Simulation summary

tetragonal SrPbSe2 (P4/mmm, no. 123) by r2SCAN → E_f -1.54 eV per atom
(100)-oriented orthorhombic CaMnOS surface (Cmc2_1, no. 36), 9.4 Å slab by r2SCAN (remark: not the ground state) → largest single-site spin moment (m_max) 4.085 μ_B
hexagonal Sc2Ru12P7 (P-6, no. 174) by BLYP → DOS within ~0.4 eV of E_F 0.532 states/eV per atom
monoclinic HfTeSe4 (C2/m, no. 12), 2D form, 2L by r²SCAN+D3(BJ) → E_vac − E_CBM 4.61 eV
cubic MnCo7 (Fm-3m, no. 225), neutral point defect Co_Mn, Co-rich limit, 32-atom supercell by PBEsol → formation energy E_f 0.31 eV
cubic Ca2Sn (Fm-3m) by PET-OMAD-S (machine-learned potential) → volume per atom 34.7 Å3/atom
orthorhombic HfAs (Cmcm, no. 63) by PET-MAD-S 1.6 (machine-learned potential) → volume per atom 19.3 Å3/atom
SrHfO3 (Cmcm), Na substituting for Sr (8-fold site), 1 in 8 by PET-OMat-S+D3(BJ) (machine-learned potential) → substitution energy E_sub 3.68 eV
ZnHg3V4O14 (C2) by r2SCAN → photon energy at which the absorption coefficient reaches 10 μm⁻¹ 2.983 eV, power reflection coefficient at 589 nm 19.47 %, refractive index at 589 nm 2.579, 589 nm extinction coefficient 0.007, refractive index at 193 nm 1.810, 193 nm extinction coefficient 1.490
SbS2, point defect Bi_S (next to 1 Sb) in a sheet, 1 in every 20 substituted by LDA (remark: doubtful: the cells may differ in a second way, such as a distortion that only some of them made, so their differences needn't come from the stated change) → calculated widest band gap in the vicinity of the Fermi level 0.914 eV, calculated energy of the lowest unoccupied state relative to the highest occupied state 0.055 eV
TaNb2Mo2Si10 (Fmmm), neutral Si vacancy (next to 2 Mo, 5 Si and 3 Ta), 45-atom cell by PBEsol → DOS within ~0.4 eV of E_F 0.360 states/eV per atom
monoclinic Ga2Te2S3 (C2/m, no. 12) by LDA → effective mass of electrons 0.27 mₑ
(11-20)-oriented hexagonal LaZnSi surface (P6_3/mmc, no. 194), 8.3 Å slab by LDA → workfunction 3.66 eV
A15 Nb3Au, point defect La_Nb, 16.7% La-doped by PBEsol → DOS within ~0.4 eV of E_F 0.981 states/eV per atom
triclinic HfW3C4 (P-1, no. 2), point defect Nb_W (site 2 of 2), 1 in every 12 substituted by r2SCAN → substitution energy E_sub -2.11 eV
Sc3Ru2Co, (110) slab, around 9 Å thick, {110} surface in the parent cubic setting, substitutional Ni on the outermost Co sites by BEEF-vdW → calculated band gap 0.00 eV
V2Ir3Pt3 (P-6m2), neutral Ir-on-Pt antisite, 24-atom cell by OFR2 → DOS within ~0.4 eV of E_F 0.823 states/eV per atom
wolframite-type gallium orthotantalate, point defect Hg_Ga, 1 in every 4 substituted by r2SCAN → total magnetization of the cell 1 μ_B, largest single-site spin moment (m_max) 0.233 μ_B
LaTi2Rh2 (I4/mmm), (100) surface, 8.5 Å film by WC → DOS within ~0.2 eV of E_F 1.337 states/eV per atom
(100)-oriented tetragonal ScCo4Sb2 surface (P4_2/mnm, no. 136), 7.3 Å slab by HSEsol → workfunction 4.47 eV
Cu2ZnSnS4 (I-42m), Bi substituting for Cu, 1 in 10 by r²SCAN+D3(BJ)+SOC → calculated energy of the lowest unoccupied state relative to the highest occupied state 0.000 eV
(001)-oriented orthorhombic Rh6Zn5B surface (Immm, no. 71), 18.4 Å slab by r2SCAN → ⟨d_NN⟩ 2.434 angstrom, separation of the film's two opposite outermost atomic planes 16.95 angstrom, shortest nearest-neighbor distance 2.228 angstrom
rhombohedral discandium carbide (R-3m, no. 166), neutral point defect V_Sc, Sc-rich limit, 36-atom supercell by LDA (remark: doubtful: it includes the strain energy of another functional's geometry) → formation energy E_f 4.16 eV
(001)-oriented monoclinic ZrTaO4 surface (P2_1/c, no. 14), 10.5 Å slab by r²SCAN-L → ionization potential 4.04 eV
monoclinic BaTiV2O8 (C2/m, no. 12), neutral vanadium on the Ti site, periodic cell with 48 atoms by BEEF-vdW → total magnetization of the cell 0.999 μ_B, largest single-site spin moment (m_max) 0.839 μ_B
rhombohedral ordered Hf0.2Ti0.8C (R-3m, no. 166), neutral point defect V_C (site 3 of 3), periodic cell with 40 atoms by r2SCAN → average outward displacement of the defect's nearest neighbors 0.089 angstrom, largest displacement magnitude among host-lattice atoms 0.090 angstrom
(001)-oriented tetragonal NbGa surface (I4_1/amd, no. 141), 19.7 Å slab by HSE06 → DOS within ~0.2 eV of E_F 0.436 states/eV per atom
monoclinic La2Y3ScTe6 (C2/m, no. 12), point defect Bi_Y (site 2 of 2), 11.1% Bi-doped by r2SCAN → DOS within ~0.4 eV of E_F 0.626 states/eV per atom
BaSrPo2 (P4/mmm) by HSE06 → Debye temperature (elastic) 156.9 K
(010)-oriented monoclinic Ba2SrWO6 surface (C2/m, no. 12), 6.0 Å slab by PBEsol → surface energy 0.77 J/m²
tetragonal CuFeSb (P4/nmm, no. 129) by r²SCAN+rVV10 → net spin moment 0.87 Bohr magnetons per atom [measured: saturation moment per atom = 0.5667 μB (polycrystal, 2 K, SQUID magnetometry)]
monoclinic Tl3SbAs2Te6 (C2/m, no. 12) by PBEsol (remark: doubtful: it relaxed to a cell whose proportions differ from the given one's by over 8%) → K_0 39 GPa